As1 O5 Sb1 in No. 19 by an optimally tuned hybrid (PBE-based, with a spin-orbit correction) => calculated Eg^dir − Eg (optimally tuned hybrid) 0.02 eV
Sr2CoWO6 in C2/m by r2SCAN+U => mass density 6.83 g/cm^3, energy relative to competing phases -37 meV/atom
S4 Sc3 in No. 176 by r2SCAN meta-GGA => mass density 2.66 g/cm^3, energy relative to competing phases 85 meV/atom, energy of cohesion 5.55 eV/atom, DOS at the Fermi level 0.70 per eV per atom
LaYO2(O2) in Cm, (010) surface by the study of adsorption in HSE06+D4 (starting from r2SCAN's structures) => adsorption energy ΔE_F calculated with HSE06+D4 -0.081 eV
Ag1 P1 Pd5 in No. 123 by r2SCAN meta-GGA => net spin moment 0.00 μB per atom
perovskite LuNiO3 in No. 62 by r2SCAN meta-GGA => maximum local magnetic moment 1.33 μB, volume magnetization μ0M 0.23 T, lowest energy among non-FM spin configurations, referenced to FM 12 meV per magnetic atom [experimental value: ordered moment 1.4 μB (for Ni, the larger of two Ni sites' moments, at 2 K, by neutron diffraction, on a powder)]
(1 0 1)-oriented O5 Si1 Sr3 surface in No. 140 by r2SCAN meta-GGA => IP 4.43 eV
Ti2GaN MAX phase by r2SCAN meta-GGA => heat of formation -1.33 eV/atom
(1 0 0)-oriented In2 O1 Ti6 surface in No. 12 by r2SCAN meta-GGA => work function 4.31 eV
Ge1 Pd1 Y2 in No. 225 by r2SCAN+rVV10 => heat of formation -0.87 eV/atom
Ge2 Mg1 Tm2 in No. 127 by r2SCAN meta-GGA => shear modulus μ 66 GPa, Young's modulus E 156 GPa
La3 Si1 Sn1 in No. 65 by r2SCAN+rVV10 => maximum local magnetic moment 0.12 μB, volume magnetization μ0M 0.00 T, absolute spin polarisation at the Fermi level 0.00 %, lowest energy among non-FM spin configurations, referenced to FM -40 meV per magnetic atom